DFT results

| Compound | Space group | Case | Method | Remark | Result | experimental value |
|---|---|---|---|---|---|---|
| Zn₃SbI₃ | Pm, #6 | - | DD-r2SCANH | - | computed smallest direct gap 2.431 eV | - |
| Zn2Ge2P3Sb | C2 | -2.4% uniaxial strain along [010] | HSE06 | - | computed smallest direct gap 1.389 eV; energy relative to the unstrained cell 3.320 meV/atom; uniaxial stress, positive in tension -1.975 GPa | - |
| Pb₂SnF₈ | C2/m, #12 | - | r2SCAN | - | computed smallest direct gap 4.783 eV | - |
| zinc sulfide (ZnS) | R3m, #160 | constrained to the ZnSe lattice | DSH | - | computed smallest direct gap 3.223 eV | unstrained ZnS (sphalerite, F-43m): band gap 3.54 eV (298 K) |
| MgCd₂STe₂ | I-4m2, #119 | - | rSCAN | - | computed smallest direct gap 1.558 eV | - |
| Al₂CTe | I-42d, #122 | - | PBEsol | - | computed smallest direct gap 0.608 eV | - |
| ordered Cd₀.₅Zn₀.₅O | Pmc2₁, #26 | - | r2SCANh | - | computed smallest direct gap 1.247 eV | - |
| ordered Mg₀.₅Zn₀.₅O | P-6m2, #187 | - | TASK | - | computed smallest direct gap 3.625 eV | Mg0.5Zn0.5O (alloy, P63mc): band gap 4.5 eV (film) |
| BiSbTe2Cl2 | Pm | - | RS-DDH | - | computed smallest direct gap 1.798 eV | - |
| Ga₂SiSe | I-42d, #122 | under biaxial strain of +1% in the (100) plane | HSE06 | - | computed smallest direct gap 1.720 eV | - |
| diamond cubic tin | - | -2% uniaxial deformation along [110] | HSE06 | doubtful | computed smallest direct gap 0.255 eV | unstrained Sn (α (gray tin), Fd-3m): band gap 0.0 eV (zero-gap) |
| ordered Sr₀.₅Ca₀.₅ScPO | Pm, #6 | - | WC | - | computed smallest direct gap 1.550 eV | - |
| ZrSn₃S₇Se | P3m1, #156 | [11-20], [1-100] shear strain component = +1.12% | SCAN | - | computed smallest direct gap 1.422 eV | - |
| K₂ThPbSeS₃ | Pm, #6 | - | r2SCAN | - | computed smallest direct gap 2.420 eV | - |
| B3As2Sb | P3m1 | - | HSE06 | - | computed smallest direct gap 2.334 eV | - |
| BTe | P-3m1, #164 | - | rev-vdW-DF2 | - | computed smallest direct gap 2.392 eV | - |
| CaCd₂ZnTe₄ | R3m, #160 | - | r2SCAN | - | computed smallest direct gap 1.316 eV | - |
| 2H-tungsten disulfide | - | under biaxial strain of +2% in the (0001) plane | HSE06+D3(BJ) | - | computed smallest direct gap 1.959 eV | unstrained WS2 (P63/mmc): smallest direct gap 1.97 eV (spectroscopic ellipsometry) |
| RbLaO₂ | R-3m, #166 | - | optB88-vdW | - | computed smallest direct gap 3.470 eV | - |
| Ba₃Al₂MoO₉ | P-3m1, #164 | at a pressure of 6 GPa | B3LYP+SOC | - | computed smallest direct gap 3.471 eV | - |
| Li₂HgSiSe₂Te₂ | Fmm2, #42 | - | DSH+SOC | - | computed smallest direct gap 1.619 eV | - |
| Cs2Cd2SnTe4 | C2/m | -3% uniaxial strain along [100], other dimensions held | HISS | - | computed smallest direct gap 2.258 eV | - |
| MgZn3O4 | P-4m2 | - | PBE0 | - | computed smallest direct gap 3.629 eV | MgZn3O4 (alloy, P63mc): band gap 3.83 eV (film, optical absorption) |
| CsScCdBr6 | P312 | - | r2SCAN | - | computed smallest direct gap 3.410 eV | - |
| Mg2FeH6 | Fm-3m | at 20 GPa | vdW-DF | - | computed smallest direct gap 2.192 eV | - |
| Ga₂AlPAs₂ | Imm2, #44 | - | GW (G0W0@r2SCAN) | - | computed smallest direct gap 2.186 eV | - |
| In₅Ga₂P₅As₂ | R3m, #160 | at a pressure of 3 GPa | GW (G0W0@PBE) | - | computed smallest direct gap 1.027 eV | - |
| InB₃N₄ | P-43m, #215 | - | M06-SX | - | computed smallest direct gap 5.018 eV | - |
| Hf₃GeO₈ | Pmmm, #47 | - | PBEsol | - | computed smallest direct gap 1.584 eV | - |
| ordered InSe₀.₇₅S₀.₂₅ | R3m, #160 | -1% uniaxial deformation along [11-20] | rVV10 | - | computed smallest direct gap 0.192 eV | - |
| Na2LaBiS4 | P2/m | +1.5% uniaxial strain along [100], other dimensions held | DD-r2SCANH | - | computed smallest direct gap 3.304 eV | - |
| B₅N₂P₂As | I-4m2, #119 | -2% uniaxial deformation along [001] | HSE06 | - | computed smallest direct gap 0.971 eV; energy relative to the unstrained cell 5.002 meV/atom; uniaxial stress, positive in tension -8.340 GPa | - |